Computed values

At the SCAN level, Ag1 As2 Ga3 Se2 (space group P-4m2) (+1.2% equibiaxial strain in (110)) shows a volume of 24.0 Å^3/atom.
At the AM05 level, Ir2 Mg4 Sc3 Y1 (space group Amm2) shows a volume of 21.1 Å^3/atom.
According to r²SCAN, Cu1 Ga1 Ir1 Ti1 (space group F-43m) has a volume of 14.0 Å^3/atom.
At the GGA-PBEsol level, D022 VPd3 (space group I4/mmm) (+2% biaxial strain in the (001) plane) shows a volume of 14.3 Å^3/atom. Measurements on unstrained VPd3 (I4/mmm) find a volume of 14.34 Å³/atom (diffraction).
At the r²SCAN level, C2 Si1 Ti1 (space group P-4m2) (uniaxially strained by -1% along [110]) shows a volume of 11.7 Å^3/atom.
According to DFT-LDA, Ag1 Al1 Ni2 (space group Fmmm) has a volume of 12.3 Å^3/atom.
According to PET-OMAD-S (machine-learned potential), Hf1 Li1 Pb1 Rh1 (space group F-43m) has a volume of 16.9 Å^3/atom.
According to SevenNet-0 (machine-learned potential), Fe1 Mn2 Mo3 Nb3 W3 (space group Imm2) has a volume of 15.4 Å^3/atom.